C8H6BrN3O2 (P-1): theory against experiment

Volume: calculated: r2SCAN+rVV10 10.52 Å³/atom; PET-MAD-S 1.6+D3(BJ) (machine-learned potential) 10.8 Å³/atom; r2SCAN+D3(BJ) 10.69 Å³/atom; rVV10 10.64 Å³/atom | lab: 11.27 Å³/atom (298 K, diffraction)